Computed values

Zn6GeO8 (Fm-3m) was studied in r2SCAN, where its E_form equals -1.61 eV per atom.

Within r2SCAN, AuScGe (P-6m2) is found to have an E_form of -0.77 eV per atom.

Mg2CdIn (P4/mmm) was studied in r2SCAN, where its E_form equals -0.11 eV per atom.

Ta2LiNaN4 (R-3m) was studied in r2SCAN, where its E_form equals -1.17 eV per atom.

Li2Ge2O5 (Ccc2) was studied in r2SCAN, where its E_form equals -2.00 eV per atom.

Within r2SCAN, AlKSi2O6 (P2_1) is found to have an E_form of -3.00 eV per atom. As measured, AlKSi2O6 (leucite, I41/a) has a formation enthalpy of -3029.2 kJ/mol (298 K).

Within HSE06, TlBiO2 (P2) is found to have an E_form of -0.87 eV per atom.

Within HSE06+D3, Hg3ZrS2Cl6 (P21/c) is found to have an E_form of -1.19 eV per atom.

Within HSE06, MoZnBa2O6 (P4/mmm) is found to have an E_form of -2.24 eV per atom.

Within r2SCAN, Ru4YLaB4 (F222) is found to have an E_form of -0.59 eV per atom.

Na2LiMg3Sb3 (P-6) was studied in PBEsol, where its E_form equals -0.51 eV per atom.

Within r2SCAN, ZnHf7 (Cmm2) is found to have an E_form of 0.01 eV per atom.

Within r2SCAN, Sn6NiEr2 (Cmmm) is found to have an E_form of -0.46 eV per atom.

Within r2SCAN+rVV10, ReO2N (Cmcm) is found to have an E_form of -0.96 eV per atom.

In2PdMg2 (I4mm) was studied in r2SCAN+rVV10, where its E_form equals -0.33 eV per atom.

Within r2SCAN+rVV10, ZrHfSiBr2 (P3m1) is found to have an E_form of -1.17 eV per atom.

Within r2SCAN+rVV10, CaKI2Br (Cmcm) is found to have an E_form of -1.94 eV per atom.

Na2LiI5 (P-3m1) was studied in r2SCAN+rVV10, where its E_form equals -1.03 eV per atom.

Within r2SCAN, PbHgMg (P4/nmm) (no spin) is found to have an E_form of -0.01 eV per atom.

CaGeF (R-3m) was studied in r2SCAN, where its E_form equals -2.38 eV per atom.

AlNaCs2As2 (Ibam) was studied in r2SCAN+rVV10, where its E_form equals -0.75 eV per atom.

MgSb2O6 (P-31m) was studied in PBE, where its E_form equals -1.65 eV per atom. In experiments on MgSb2O6 (bystromite (tetragonal), P42/mnm), the formation enthalpy is -1743 kJ/mol (powder, 298.15 K, high-temperature oxide melt solution calorimetry).

Within r2SCAN+rVV10, SrPt2Si2 (P4/nmm) is found to have an E_form of -0.97 eV per atom.

Within r2SCAN, K2GeSi3O9 (P6_3/m) is found to have an E_form of -2.66 eV per atom.

Within r2SCAN, Zr3In (I4/mmm) is found to have an E_form of -0.28 eV per atom.

Within r2SCAN, LuLa7 (Fm-3m) is found to have an E_form of 0.02 eV per atom.

H3OF (Cc) was studied in r2SCAN+rVV10, where its E_form equals -1.34 eV per atom.

Within r2SCAN, Al2ScLi6 (P-3m1) is found to have an E_form of -0.11 eV per atom.

ZrZnS2Cl2 (P-3m1) was studied in r2SCAN+D4, where its E_form equals -1.59 eV per atom.

ZrRaS3 (I4/mcm) was studied in r2SCAN+rVV10, where its E_form equals -2.13 eV per atom.

Within optB86b-vdW, AuTeI (P21/c) is found to have an E_form of -0.04 eV per atom.

Zn3Rb3H2F7 (Pmmm) was studied in r2SCAN+rVV10, where its E_form equals -2.24 eV per atom.